First-principles data

* Pt2Ni2GeSi3 (Pm): r2SCAN (remark: doubtful: it includes the strain energy of another functional's geometry) energy of formation -0.51 eV per atom
* Y4Sb2Se3 (P-43m): PET-OMat-S+D3(BJ) (machine-learned potential) energy of formation -0.93 eV per atom
* GeSe2 (P42/nmc): optB86b-vdW (remark: doubtful: it includes the strain energy of another functional's geometry) energy of formation -0.20 eV per atom [lab value: GeSe2 (P21/c): formation enthalpy = -102 kJ/mol, or -0.353 eV per atom (by combustion calorimetry in fluorine)]
* TmMn12Fe (Fm-3c): PBE energy of formation 0.05 eV per atom